DFT results

According to HSE06+D3, RaCdSiTe<sub>4</sub> (I-4) has a net spin moment of 0.00 μB per atom. According to r²SCAN, Ti<sub>2</sub>ReFe (Fm-3m) has a volume of 14.2 A^3/atom. At the PBE+U level, rutile-type FeF<sub>2</sub> shows a net spin moment of 0.00 μB per atom. Experiment gives FeF2 (amorphous) a saturation moment per atom of 1.3 μB (film, approximate; saturated at high field, below 21 K, magnetization). According to GGA-PBE, WCoP<sub>2</sub> (P6<sub>3</sub>/mmc) has a computed bandgap energy of 0.00 eV. At the r2SCANh level, K<sub>2</sub>MgH<sub>4</sub> (I4/mmm) shows a computed bandgap energy of 4.64 eV. At the r²SCAN level, CsCuHfTe<sub>2</sub>Se (Cmcm) shows a volume of 30.2 A^3/atom. At the r²SCAN level, Fe<sub>2</sub>CuBe<sub>3</sub> (P6<sub>3</sub>/mmc) shows an enthalpy of formation of -0.11 eV/atom. At the HSE level, orthorhombic Pb2AlCl7 (Pmn21, #31) shows a computed bandgap energy of 4.82 eV. According to HSE, CmBO<sub>3</sub> (Cmc2<sub>1</sub>) has a computed bandgap energy of 4.26 eV. At the DD-r2SCANH level, Be(BF<sub>4</sub>)<sub>2</sub> (P4/ncc) shows a smallest vertical gap relative to the band gap E<sub>g</sub>, both from DD-r2SCANH of 0.00 eV. According to r²SCAN, KTaF<sub>6</sub> (Fm-3m) has a shear elastic modulus of 5 GPa and a Young's modulus of 15 GPa. At the GGA-PBE level, inverse perovskite Ba3NPb shows a site magnetic moment (max.) of 0.26 Bohr magnetons, a magnetization of 0.03 T, a magnitude of the spin polarisation of the Fermi-level density of states of 19 % and an energy gain of the FM state over the most stable alternative spin configuration of 4 meV per magnetic atom. According to GGA-PBE, Cu<sub>5</sub>In<sub>4</sub>S<sub>9</sub> (C2) has a net spin moment of 0.00 μB per atom. According to r2SCAN+rVV10, Rb<sub>3</sub>Ag<sub>3</sub>Nb<sub>2</sub>S<sub>8</sub> (C2) has an enthalpy of formation of -1.03 eV/atom. At the r2SCAN+rVV10 level, CoC4N3 (C2/m) shows an enthalpy of formation of 0.48 eV/atom. According to G0W0@r2SCAN, K<sub>2</sub>MgMo<sub>2</sub>O<sub>8</sub>·2H<sub>2</sub>O (P-1) has a computed smallest vertical QP gap minus fundamental QP gap (G₀W₀ without e–h interaction) of 0.05 eV. According to r2SCAN+D4, NH4HPBr3 (P-1) has a volume of 17.4 A^3/atom. At the r2SCAN+rVV10 level, AgAuS (Cc) shows an enthalpy of formation of -0.12 eV/atom. According to r²SCAN, LiMnTe<sub>2</sub> (P312) has a volume of 23.7 A^3/atom. At the r2SCAN+rVV10 level, AcCl3 (P63/m) shows a K<sub>0</sub> of 32 GPa. At the r²SCAN level, Hf2MoIn (Fm-3m) shows a net spin moment of 0.00 μB per atom. According to r²SCAN, Sr<sub>4</sub>Ag<sub>2</sub>C<sub>6</sub>Se<sub>5</sub> (P321) has a net spin moment of 0.00 μB per atom. According to GGA-PBE, CsCuS (Cmcm) has an enthalpy of formation of -0.77 eV/atom. According to GGA-PBE, perite (PbBiO<sub>2</sub>Cl) has a volume of 20.6 A^3/atom. Experiment gives it a volume of 19.49 Å³/atom (diffraction).